DFT results

PET-OMAD-S (machine-learned potential) run on titanium tungsten aluminum carbide TiWAlC (P-6m2) finished: lowest zone-center optical phonon frequency (negative if imaginary) = 67.68 1/cm
PW91 run on Ti2CS MAX phase, biaxially strained by +2% in the (0001) plane, cell otherwise fixed finished: density of states within about 0.2 eV of the Fermi energy = 0.300 states/eV per atom, energy relative to the unstrained structure = 12.70 meV atom⁻¹, mean biaxial stress (tension positive) = 7.853 GPa
GGA-PBEsol run on yttrium aluminum nitride YAlN2 (P3m1) finished: lattice parameter a = 3.462 angstrom, c-axis length = 5.433 angstrom, volumetric mass density = 4.237 g/cm^3, mean nearest-neighbour (NN) spacing = 1.978 angstrom
GW (G0W0 from PBE) run on cubic BAs (F-43m), biaxially strained by +1.6% in the (111) plane, cell otherwise fixed finished: calculated min. direct gap = 3.908 eV [experiment: unstrained BAs (F-43m): smallest direct gap = 4.12 eV (298 K, ellipsometry)]
DFT-LDA run on wurtzite ZnSe (P6_3mc) finished: cell volume per atom = 21.6 Å³/atom [experiment: volume = 22.39 Å³/atom (diffraction)]
r2SCAN meta-GGA run on Ag-In-Ga compound Ag2InGa (P4/mmm) finished: cell volume per atom = 18.8 Å³/atom
HSE06@PBE run on brucite MgH2O2 (P-3m1), +3% biaxial strain in the (0001) plane finished: calculated band gap Eg = 6.10 eV
vdW-DF-C09 run on C15 CaPd2 (Fd-3m) finished: cell volume per atom = 18.2 Å³/atom